Simulation summary

Formula	Space group	System	expt.	Method	Calculated band gap [eV]
Sc2GaAlN4	I-4	+1.5% uniaxial strain along [110]	-	r2SCAN-L	2.94
Tl$_{3}$NaS$_{2}$	P$\bar{4}$m2, tetragonal	-	-	DFT-HSE06	0.00
KRb3Li4Te4	Amm2	-	-	DFT-PBEsol	2.32
DyAgCu$_{4}$	F$\bar{4}$3m, cubic	+1% isotropic strain within the (111) plane	-	DFT-HSE06	0.00
Cd$_{2}$Hg$_{5}$S$_{4}$Se$_{3}$	R3m, rhombohedral	-	-	DFT-HSE06	0.37
Ca2Mg2SiGe	Cm	-	-	M06-SX	0.28
CdI2-type titanium ditelluride	-	uniaxial [11$\bar{2}$0] strain of -1%	unstrained TiTe2 (P-3m1): band gap 0 eV (metallic, no gap)	TASK	0.00
Cd3HgSeS3	Amm2	-	-	DFT-r2SCAN	0.72
Cd$_{3}$Hg$_{3}$Se$_{5}$Te	P3m1, trigonal	-	-	DFT-PBEsol	0.00
Pt$_{5}$PbP	P4/mmm, tetragonal	+2.4% isotropic strain within the (110) plane	-	rev-vdW-DF2	0.00
LaAuSn	P63mc	-	-	DFT-PBEsol	0.00
TiSiC$_{2}$	Pmc2$_{1}$, orthorhombic	-	-	DFT-r2SCAN	0.78
NbPd$_{2}$	Immm, orthorhombic	+1.2% isotropic strain within the (001) plane	-	DFT-HSE06	0.00
GaS	R-3m	-	GaS (3-layer polytype, R-3m): band gap 2.55 eV (film, room-temperature photoluminescence)	r2SCAN+D3(BJ)	1.98
IrCoAl$_{2}$	P4/mmm, tetragonal	+1% isotropic strain within the (001) plane	-	DFT-HSE06	0.00
TiO2	P63/mmc	at 6 GPa	TiO2 (phase not stated) at ambient pressure: band gap 3.0 eV (298 K)	GFN1-xTB (tight binding)	3.30
Ba$_{4}$Bi$_{2}$Se	I4/mmm, tetragonal	-	-	rSCAN	0.61
V$_{5}$Mo$_{4}$	P$\bar{3}$m1, trigonal	in the Nb$_{5}$Mo$_{4}$ lattice	-	DFT-HSE06	0.00
W$_{2}$MoSe$_{4}$Te$_{2}$	P3m1, trigonal	+0.75% isotropic strain within the (0001) plane	-	r2SCAN+D3(BJ)	0.84
CaRuFeP$_{2}$	I$\bar{4}$m2, tetragonal	in the SrRuFeP$_{2}$ lattice	-	DFT-PBEsol	0.00
Sr$_{2}$Pt$_{3}$AuGa$_{4}$	P$\bar{4}$m2, tetragonal	-	-	optB86b-vdW	0.00
MgHg$_{2}$SeTe$_{2}$	Immm, orthorhombic	in the MgCd$_{2}$SeTe$_{2}$ lattice	-	DFT-PBEsol	0.00
CuZnGa2	Cmcm	-1% biaxial strain in the (010) plane	-	DFT-PBEsol	0.00
FeIr3	Cmcm	-	-	DFT-r2SCAN	0.00